compound & symmetry & method & volume [Å³/atom] & lab value \\
\hline
KBr2Cl & P2/m & PBE0 & 37.8 & - \\
LiAuF4 & P42/m & r²SCAN+rVV10 & 13.6 & LiAuF4 (C2/c): volume 12.22 Å³/atom (diffraction) \\
NpTcB₄ & Cmmm & r2SCAN & 10.3 & - \\
Li₄ThGe₂ & R3̄m & r²SCAN+rVV10 & 18.6 & - \\
YZrNbN₃ & P3m1 & PBEsol & 12.0 & - \\
tetragonal TlS & I4/mcm & r2SCAN & 26.8 & volume 25.76 Å³/atom (diffraction) \\
Hf₂ClF₇ & Pm & rev-vdW-DF2 & 16.2 & - \\
Y₅C₃H₄ & R3̄m & r2SCAN & 14.4 & - \\